| Crystal | Space group | System | Method | Remark | Result | lab value |
|---|---|---|---|---|---|---|
| α-PbO2-type germanium(IV) oxide | No. 60 | - | HSE06 | - | volume 9.1 Å³/atom | GeO2 (P42/mnm): volume = 9.26 Å³/atom (diffraction) |
| MoRuV₆ | No. 38 | - | MACE-MPA-0 (machine-learned potential) | - | lowest optical phonon at the zone centre (negative if imaginary) 167.8 cm⁻¹ | - |
| Ga₅FeLa | No. 123 | - | GAM | not the ground state; doubtful | computed band gap 0.00 eV | - |
| ordered Ba₀.₅Sr₀.₅PtGaSn₂ | No. 38 | - | HSE12s | - | density of states within about 0.4 eV of the Fermi level 0.300 states/eV per atom; energy of mixing from BaPtGaSn2 and SrPtGaSn2 in the I4mm structure 1.228 meV/atom | - |
| VTi₄HfN₆ | No. 156 | - | LDA | - | density of states within about 0.4 eV of the Fermi level 0.496 states/eV per atom | - |
| TaB | Cmcm | +1.5% shear strain between [100] and [010] | GGA-PBEsol | - | density of states within about 0.2 eV of the Fermi level 0.210 states/eV per atom; mean Fermi velocity 6.584 10⁵ m/s; energy relative to the unstrained cell 1.931 meV/atom; shear stress 3.731 GPa | - |
| CV₂ | No. 164 | +3% uniaxial strain along [0001] | GFN1-xTB (tight binding) | - | volume 10.9 Å³/atom | unstrained CV2 (Pbcn): volume = 10.99 Å³/atom (diffraction) |
| copper monoxide | No. 131 | +1.5% biaxial strain in the (100) plane | vdW-DF-cx | - | volume 11.1 Å³/atom | unstrained CuO (C2/c): volume = 10.11 Å³/atom (diffraction) |
| SnPt₂TiCa | No. 119 | - | OFR2 | - | density of states within about 0.2 eV of the Fermi level 0.734 states/eV per atom | - |
| VHgCdO₄ | No. 8 | - | mTASK | - | largest spin moment on one atom 1.219 μB | - |
| AgSr₂Sb | No. 166 | - | WC | doubtful: the gap is so narrow that the bands may be crossed or inverted | computed band gap 0.12 eV | - |
| CsC2O2 | C2/m | -1.2% uniaxial strain along [010] | GGA-PBEsol | without LO-TO splitting | highest zone-center phonon 1774 cm-1 | - |